Simulation summary

[rev-vdW-DF2] CuFeSeTe (Pmm2): electronic density of states near the Fermi level (within about 0.2 eV) = 0.830 states/eV per atom, ⟨vF⟩ = 2.525 10⁵ m/s, near-EF spin polarization = -23.99 %, maximum local spin moment = 2.551 μB
[PW91] tetragonal Al5NiCo4 (P4/m, no. 83), -2.4% isotropic strain within the (001) plane: electronic density of states near the Fermi level (within about 0.2 eV) = 0.531 states/eV per atom, near-EF spin polarization = 20.00 %, maximum local spin moment = 0.234 μB
[PBE] trigonal PtRu2 (P-3m1, no. 164): electronic density of states near the Fermi level (within about 0.2 eV) = 1.096 states/eV per atom
[PBEsol] orthorhombic Ir2W3Ti3 (Pmm2, no. 25): electronic density of states near the Fermi level (within about 0.2 eV) = 0.616 states/eV per atom
[r2SCAN+D4] AuBiSSe (R3m): electronic density of states near the Fermi level (within about 0.2 eV) = 0.231 states/eV per atom, ⟨vF⟩ = 4.117 10⁵ m/s
[PBE] tetragonal PdCo2Ti (P4mm, no. 99): electronic density of states near the Fermi level (within about 0.2 eV) = 1.153 states/eV per atom, ⟨vF⟩ = 2.090 10⁵ m/s, near-EF spin polarization = -25.11 %, maximum local spin moment = 1.845 μB
[PBEsol] cubic MnNiLa2S6 (Fm-3m, no. 225), pressurized to 5 GPa: electronic density of states near the Fermi level (within about 0.2 eV) = 0.318 states/eV per atom, near-EF spin polarization = -12.56 %, maximum local spin moment = 2.788 μB
[r²SCAN] tetragonal ZnMgSe2 (P4/mmm, no. 123) (remark: doubtful): electronic density of states near the Fermi level (within about 0.2 eV) = 0.071 states/eV per atom
[TPSS] FeB-type titanium monosilicide: electronic density of states near the Fermi level (within about 0.2 eV) = 0.296 states/eV per atom
[LDA] C40 tantalum disilicide (P6422, no. 181): electronic density of states near the Fermi level (within about 0.2 eV) = 0.358 states/eV per atom
[PBEsol] Co5AgNi4 (P3m1): electronic density of states near the Fermi level (within about 0.2 eV) = 1.037 states/eV per atom, near-EF spin polarization = -69.28 %, maximum local spin moment = 1.702 μB
[RPBE+D3] La2Au4AgPb (R-3m): electronic density of states near the Fermi level (within about 0.2 eV) = 0.394 states/eV per atom
[WC] trigonal Ru3TaN4 (P-3m1, no. 164): electronic density of states near the Fermi level (within about 0.2 eV) = 0.827 states/eV per atom, maximum local spin moment = 0.000 μB
[LDA] D019 AlZr3: electronic density of states near the Fermi level (within about 0.2 eV) = 0.874 states/eV per atom
[PBE] monoclinic Ni4SiGe3 (Pm, no. 6), pressurized to 1.5 GPa: electronic density of states near the Fermi level (within about 0.2 eV) = 0.315 states/eV per atom
[LAK] Co (Im-3m): electronic density of states near the Fermi level (within about 0.2 eV) = 0.857 states/eV per atom, ⟨vF⟩ = 5.295 10⁵ m/s, near-EF spin polarization = -70.08 %, maximum local spin moment = 2.084 μB; vs measured: Co (Im-3m): ordered moment = 1.7 μB (film, for Co)
[PBEsol] SnZrSe4, free-standing 2D crystal, -0.8% in-plane biaxial strain: electronic density of states near the Fermi level (within about 0.2 eV) = 0.195 states/eV per atom
[r²SCAN] trigonal SnSi2Ge3 (P3m1, no. 156) (remark: doubtful): electronic density of states near the Fermi level (within about 0.2 eV) = 0.023 states/eV per atom
[r²SCAN] W5Mo2 (Fmmm): electronic density of states near the Fermi level (within about 0.2 eV) = 0.469 states/eV per atom
[PW91] hexagonal hafnium nitride (P63/mmc, no. 194), ε_[0001] = +2.4%, uniaxial: electronic density of states near the Fermi level (within about 0.2 eV) = 0.281 states/eV per atom
[PBE] orthorhombic Hf2SiGe (Pmmm, no. 47): electronic density of states near the Fermi level (within about 0.2 eV) = 0.448 states/eV per atom
[LDA (VWN)] TaNbN2 (Pmm2): electronic density of states near the Fermi level (within about 0.2 eV) = 0.089 states/eV per atom
[PBEsol] vacancy-ordered double perovskite cesium hexachlorotungstate(IV): electronic density of states near the Fermi level (within about 0.2 eV) = 1.271 states/eV per atom, G_VRH = 7.77 GPa, polycrystalline Young's modulus (Hill) = 19.78 GPa, elastic stiffness constant C11 = 21.94 GPa, elastic stiffness constant C12 = 10.89 GPa, elastic stiffness constant C44 = 9.75 GPa
[r²SCAN] Ti2SiGe (Pmma), -1% biaxial strain in the (010) plane: electronic density of states near the Fermi level (within about 0.2 eV) = 0.366 states/eV per atom, strain-induced change in total energy = 2.061 meV atom⁻¹, average in-plane stress (σxx + σyy)/2 (tensile > 0) = -1.674 GPa